Computed values

Within PBE, STO (SrTiO3) [Imma] is found to have a cell volume per atom of 12 A^3/atom. Experimentally, SrTiO3 (Pm-3m) has a volume of 11.91 Å³/atom (diffraction). LiAsSe2 [P21/c] was studied in r2SCAN+rVV10, where its net spin moment equals 0.0 μB/atom.